Simulation summary

A neutral Mg monovacancy in Mg2InAl3O8 [C2/m] (simulation box of 28 atoms) was studied in CAM-B3LYP (remark: doubtful), where its theoretical largest energy gap near the Fermi level equals 4.390 eV.

Within DD-r²SCANH, RbK2Bi [Fm-3m] is found to have a theoretical largest energy gap near the Fermi level of 1.244 eV and a theoretical occupied-unoccupied gap of 1.244 eV.

Within hybrid DFT (HSE06), substitutional P on the O site in cubic perovskite KTaO3 (on 1 of 24 sublattice sites) (remark: doubtful) is found to have a theoretical largest energy gap near the Fermi level of 1.115 eV. When undoped KTaO3 (Pm-3m) is measured, the band gap is 3.6 eV (powder, diffuse reflectance absorption spectroscopy).

Nb substituting for Sn in Ba3MnSn2O9 [P-3m1] (1 in 4) was studied in hybrid DFT (HSE06) (remark: doubtful: the run may have ended in a false, metastable or unconverged electronic or spin state), where its theoretical largest energy gap near the Fermi level equals 1.359 eV and its theoretical occupied-unoccupied gap equals 0.000 eV.

Cd2HgSeTe2 [Cm] was studied in GW (G0W0 from r²SCAN), where its theoretical largest energy gap near the Fermi level equals 0.634 eV and its theoretical occupied-unoccupied gap equals 0.634 eV.

Within hybrid DFT (HSE06), Ca4PrB3O10 [Cm] (remark: doubtful) is found to have a theoretical largest energy gap near the Fermi level of 5.005 eV.

Substitutional Cu on the Mg site in MgCd3S4 [P3m1] (on 1 of 4 sublattice sites) was studied in RS-DDH, where its theoretical largest energy gap near the Fermi level equals 1.298 eV, its total spin magnetic moment of the cell equals 1 Bohr magnetons and its largest single-site spin moment (m_max) equals 0.529 Bohr magnetons.

Within DFT-PBEsol, a neutral Cs vacancy in Cs2NaInH6 [Fm-3m] (40-atom cell) is found to have a theoretical largest energy gap near the Fermi level of 1.186 eV and a theoretical occupied-unoccupied gap of 0.000 eV.

Neutral O at an interstitial site in LiCa2TcH6 [Fm-3m] (simulation box of 40 atoms) was studied in SG4, where its theoretical largest energy gap near the Fermi level equals 1.651 eV and its theoretical occupied-unoccupied gap equals 1.651 eV.

Within hybrid DFT (HSE06), a neutral S monovacancy (site 5 of 5) in Cd2Zn5S5Te2 [R3m] (simulation box of 42 atoms) is found to have a theoretical largest energy gap near the Fermi level of 1.522 eV and a theoretical occupied-unoccupied gap of 1.522 eV.

A neutral P-on-Sb antisite defect (next to 4 Ga) in InGa7P6Sb2 [Pm] (simulation box of 32 atoms) was studied in evGW@r²SCAN, where its theoretical largest energy gap near the Fermi level equals 1.287 eV and its theoretical occupied-unoccupied gap equals 1.287 eV.

SrCuTeF [P4/nmm] was studied in TM, where its theoretical largest energy gap near the Fermi level equals 1.610 eV and its theoretical occupied-unoccupied gap equals 1.610 eV.